Computed values

[PET-OMat-S (machine-learned potential)] CaAuAl (#157), v(Ca) (q = 0) defect, 27-atom cell, chemical potentials of the pure elements: formation energy E_f = 2.31 eV
[r²SCAN] Li2AuSn2 (#70), Pt(Au) defect, 1 out of 6: cell parameter a = 6.453 angstrom, b lattice parameter = 6.470 angstrom, c-axis length = 19.68 angstrom, mean distance between the dopant and its 8 nearest neighbours = 2.680 angstrom, lattice volume change on a per-atom basis = -1.003 %
[r²SCAN] NpAsS (#129), S(As) (q = 0) defect, 24-atom cell, chemical potentials of the pure elements (remark: doubtful: it includes the strain energy of another functional's geometry): formation energy E_f = -0.31 eV
[r²SCAN] TiNbSi4 (C2/m), neutral Nb vacancy, 36-atom cell: density of states N(E) averaged over approximately EF ± 0.4 eV = 0.299 states/eV per atom
[GGA-PBEsol] TiRhCoSn (F-43m) (remark: not the ground state): atomic volume = 14.6 Å3/atom
[SevenNet-l3i5 (machine-learned potential)] AuAg2 (#71), Cu(Au) defect, 1 out of 9: substitution energy E_sub = 0.46 eV
[GGA-PBEsol] SrCoAsO6 (P312): lowest zone-center optical phonon frequency (negative if imaginary) = 122.8 cm-1
[TM] Sr2Ag2In (#15): density of states N(E) averaged over approximately EF ± 0.2 eV = 0.631 states/eV per atom
[r²SCAN] CuIn5 (I4/mcm), Fe substituting for Cu, 1 in 4: spin polarisation near the Fermi level = -10.74 %, total magnetization of the cell = 1.813 μ_B, highest spin magnetic moment among all atomic sites = 2.645 μ_B
[GGA-PBEsol] Y4Rh2Au, (10-11) film, about 12 Å thick (on the ordered crystal's own axes), with Er for the outermost Y: average nearest-neighbor distance = 2.816 angstrom, thickness between the outermost atoms = 11.41 angstrom, shortest interatomic distance between a substituted site and the remainder of the film = 2.777 angstrom
[GGA-PBEsol] half-Heusler ZrNiGe: lowest zone-center optical phonon frequency (negative if imaginary) = 217.6 cm-1
[DFT-LDA] Sn2HgBi2 (P-1), (100) surface, 13.2 Å film: E_vac − EF = 4.23 eV
[HSE12s] Nb2MoVS8 (#187), Sb(S) defect (site 1 of 4), x_Sb = 3.12%: total magnetization of the cell = 8.35 μ_B, highest spin magnetic moment among all atomic sites = 1.218 μ_B
[HSE] IrCuZnGa (100) surface (#119), thickness t = 9.5 Å (remark: doubtful: it includes the strain energy of another functional's geometry): γ_surf = 1.50 J/m2
[SevenNet-l3i5 (machine-learned potential)] Ir5Pt3Ni2 (#8): atomic volume = 14.3 Å3/atom
[r²SCAN] Co2FeSi (#221): formation energy from the elements = -0.36 eV per atom; vs expt.: Co2FeSi (Fm-3m): formation enthalpy = -154 kJ/mol (powder, 298 K, high-temperature direct synthesis calorimetry)